Compound & Symmetry & Case & experiment & Theory & Remark & Result \\
\hline
orthorhombic SrPdPt$_{2}$O$_{6}$ & Cmmm & +3% isotropic strain within the (100) plane & - & SevenNet-0 (machine-learned potential) & without LO-TO splitting & maximum zone-center phonon frequency (no LO-TO splitting) 640 cm^-1 \\
orthorhombic ordered Hg$_{0.25}$Zn$_{0.75}$S$_{0.5}$Se$_{0.5}$ & Pmm2 & - & - & DFT (LDA) & - & atomic volume 21.6 Å³/atom \\
Rb2PtSe2 & Immm & +3.6% biaxial strain in the (100) plane & - & B3LYP & - & calculated band-gap energy 2.28 eV \\
IrRhCu2 & P4mm & - & - & PET-OMat-S (machine-learned potential) & - & atomic volume 13.2 Å³/atom \\
trigonal TaWSe$_{2}$Te$_{2}$ & P3m1 & - & - & r2SCAN+rVV10 & - & lowest ω$_{opt}$(Γ) (< 0 if imaginary) 19.20 cm^-1 \\
tetragonal HfIr$_{2}$B$_{2}$ & I4/mmm & - & - & DFT-r2SCAN & without LO-TO splitting & maximum zone-center phonon frequency (no LO-TO splitting) 609 cm^-1 \\
Ag$_2$BeBr$_4$ & I$\bar{4}$2m, tetragonal & - & - & PET-OMAD-S (machine-learned potential) & without LO-TO splitting & maximum zone-center phonon frequency (no LO-TO splitting) 479 cm^-1 \\
orthorhombic MgGeAs$_{2}$ (magnesium germanium diarsenide) & Pna2$_{1}$ & - & - & rev-vdW-DF2 & doubtful: it includes the strain energy of another functional's geometry & E$_{form}$ -0.25 eV per atom \\
hexagonal WPt$_{5}$ & P-62m & +3% [1-100] uniaxial strain & - & optB88-vdW & - & atomic volume 15.9 Å³/atom \\
tetragonal AuInAg$_{2}$ & P4mm & - & - & r2SCAN-L & - & density of states within about 0.2 eV of the Fermi energy 0.332 states/eV per atom \\
rhombohedral InTaF$_{6}$ & R-3 & - & - & DFT-HSE06 & doubtful & CBM effective mass 2.50 mₑ \\
rhombohedral La$_{2}$PtAl$_{3}$ & R-3m & under 2 GPa & - & WC & - & density of states within about 0.2 eV of the Fermi energy 0.544 states/eV per atom \\
BaPb2O3 & Imma & - & - & DFT-PBEsol & doubtful & hole effective mass (harmonic mean over directions) 0.662 mₑ \\
rhombohedral La$_{2}$Ru$_{3}$Pt & R-3m & - & - & DFT-PBEsol & without LO-TO splitting & maximum zone-center phonon frequency (no LO-TO splitting) 235 cm^-1 \\
cubic NbCo$_{2}$Sn & - & - & density 9.43 g/cm³ (AlCu2Mn type, X-ray density), a = 6.152 Å & DFT-r2SCAN & - & density 9.361 g cm⁻³; mean nearest-neighbor separation 2.667 Å; cell length a 6.160 Å; mean Nb-site bond distance (CN = 8) 2.667 Å \\
cubic LiScNiSi & F-43m & - & - & mBJ & - & calculated band-gap energy 0.70 eV \\
tetragonal BeMgGe$_{2}$As$_{4}$ & I-42m & - & - & DFT-PBEsol & - & atomic volume 21.9 Å³/atom \\
Rb2CdF4 & I4/mmm & - & - & DFT-PBEsol & - & atomic volume 19.2 Å³/atom \\
Mg3BN3 & P4/mmm & - & Mg3BN3 (P63/mmc): volume 12.46 Å³/atom (diffraction) & MACE-MPA-0 (machine-learned potential) & - & atomic volume 10.9 Å³/atom \\
tetragonal CaCo$_{2}$Si$_{2}$ & I4/mmm & - & - & PBEsol+DMFT & - & maximum dynamically screened moment of a d shell in the paramagnetic state 0.075 μB; instantaneous d-shell moment (maximum over sites) 1.351 μB; mass enhancement m*/m 1.210 \\
orthorhombic InTaO$_{4}$ (indium orthotantalate) & Cmmm & - & - & DFT-HSE06 & doubtful: it includes the strain energy of another functional's geometry & E$_{form}$ -2.43 eV per atom \\
tetragonal Ti$_{2}$MoGa & P4/mmm & at the lattice parameters of Ti$_{2}$MoAl & - & DFT-r2SCAN & - & mean nearest-neighbor separation 2.738 Å; mean Ga-site bond distance (CN = 14) 2.959 Å \\
monoclinic CuBOSe & Cc & under 6 GPa & - & DFT-PBEsol & - & distance from boron to the furthest atom in its first coordination sphere 1.408 Å; volume change -6.987 % \\
trigonal Sn$_{2}$NiF$_{6}$ & P-3 & - & - & SCAN0 & - & calculated band-gap energy 5.80 eV \\